First-principles data

crystal; space group; case; expt.; functional; remark; result
ZnSiN2; I-42d; -1% biaxial strain in the (110) plane; -; PET-OMat-S (machine-learned potential); -; softest optical mode frequency at q = 0 (negative if unstable) 170.5 cm-1
CaAg3Si2; P6/mmm; -; -; hybrid DFT (HSE06); -; theoretical VBM–CBM gap 0.0 eV
Ca2Au4ZnGaIn2; C222; in the Ba2Au4ZnGaIn2 lattice; -; DFT (PBEsol); -; "mean nearest-neighbor separation 2.881 Å; avg. NN distance at the Ca site (16 neighbors) 3.589 Å"
HgIn2Te4; P-42m; -; HgIn2Te4 (I-4): volume = 33.81 Å³/atom (diffraction); HSE12; -; mean atomic volume 36 A^3/atom
Hf3PbO8; Immm; ε_biax = -2% in the (001) plane; -; DFT (PBEsol); -; "ΔE vs. the undeformed cell 17.14 meV atom⁻¹; average in-plane normal stress (+ tensile, − compressive) -11.13 GPa"
Sc6SiGe2Se3; C2/m; -; -; SG4; -; formation energy from the elements -1.3 eV/atom
gamma-nickel(II) orthosilicate; -; ε_biax = +0.8% in the (110) plane; -; Hartree-Fock; -; softest optical mode frequency at q = 0 (negative if unstable) 156.8 cm-1
BaMn2BiAs; I4mm; -; -; optB86b-vdW+SOC; not the ground state; net magnetization 0.9 μB/atom
Heusler CrFe2Ga; Fm-3m; -; -; DFT (r2SCAN); -; highest spin moment of any atom 2.551 μ_B
VRh; P2/m; ε_biax = +2% in the (001) plane; -; WC; -; theoretical VBM–CBM gap 0.0 eV
indium monotelluride (InTe); R3m; (0001) biaxial strain, ε_∥ = -4.5%, ε_⊥ = 0; -; rev-vdW-DF2; without LO-TO splitting; highest-frequency Γ mode without LO–TO splitting 212 cm-1
Ga3BP3Sb; Amm2; -; -; DFT (r2SCAN); -; softest optical mode frequency at q = 0 (negative if unstable) 80.91 cm-1
Sr3Sc4O9; R3; -; -; DFT (PBEsol); -; "softest optical mode frequency at q = 0 (negative if unstable) 52.93 cm-1; mean clamped-ion dielectric constant 4.392; orientationally averaged refractive index in the long-wavelength limit 2.096; birefringence Δn (n_e − n_o) 0.051"
Re3Si4; I4/mmm; external pressure of 16 GPa; -; AM05; -; theoretical VBM–CBM gap 0.0 eV
Hf2NiAl3; R-3m; -; -; SCAN; -; theoretical VBM–CBM gap 0.0 eV
Cu2InAlO4; P2/m; -; -; DFT-LDA; -; "transverse sound velocity v_t of the polycrystalline aggregate 3.090 km/s; θ_D^el 459.4 K"
TiCuRhGa; I-4m2; in the TiIrRhGa lattice; -; DFT-LDA; -; "density of states within about 0.2 eV of the Fermi energy 1.000 states/eV per atom; average v_F 1.776 10⁵ m/s"
LuZr3; P4/mmm; -; -; hybrid DFT (HSE06); -; "density of states within about 0.2 eV of the Fermi energy 0.919 states/eV per atom; average v_F 3.243 10⁵ m/s"
Co2Sn2Si; P-3m1; -; -; MACE-MPA-0 (machine-learned potential); -; mean atomic volume 17 A^3/atom
YScIn2N4; I4/mmm; -; -; DFT (r2SCAN); -; mean atomic volume 13 A^3/atom
Ni4InGe3; Im-3m; -; -; hybrid DFT (HSE06); -; mean atomic volume 13 A^3/atom
WAl2Cu; P4/mmm; -; -; DFT (r2SCAN); -; density of states within about 0.2 eV of the Fermi energy 0.453 states/eV per atom
LaCoAl5; P4/mmm; -; -; optB88-vdW; -; softest optical mode frequency at q = 0 (negative if unstable) 94.70 cm-1
MgHg2Te3; Imm2; external pressure of 2 GPa; -; PBEsol+D3(BJ); -; mean atomic volume 32 A^3/atom
MgHf2Au3; P4/mmm; -; -; hybrid DFT (HSE06); -; mean atomic volume 19 A^3/atom
RhNi3; I4/mmm; -; -; r²SCAN+rVV10; -; "density of states within about 0.2 eV of the Fermi energy 1.035 states/eV per atom; average v_F 3.054 10⁵ m/s; spin polarisation in the vicinity of the Fermi level -65.40 %; highest spin moment of any atom 0.873 μ_B"
BiGaO3; Cm; ε_biax = +1% in the (001) plane; -; DFT (r2SCAN); -; mean atomic volume 13 A^3/atom
wurtzite AlN; P63mc; -; band gap = 6.2 eV (2H, direct); DFT-LDA; -; theoretical VBM–CBM gap 4.4 eV
Ba2Mg2TeSe3; Pm; -; -; PBEsol+D3(BJ); -; "directionally averaged hole effective mass (harmonic mean) 0.310 m0; mixing energy relative to BaMgTe2 and BaMgSe2 in the R3m structure 7.862 meV atom⁻¹"
CsRbBi2S4; C2; strained +1.2% in shear between [100] and [010]; -; hybrid DFT (HSE06); -; theoretical VBM–CBM gap 2.6 eV
Al5P3NSb; R3m; -; -; hybrid DFT (HSE06); -; formation energy from the elements -0.5 eV/atom
Zn2Cd2SSe2Te; Amm2; -; -; DFT (PBEsol); -; softest optical mode frequency at q = 0 (negative if unstable) 36.33 cm-1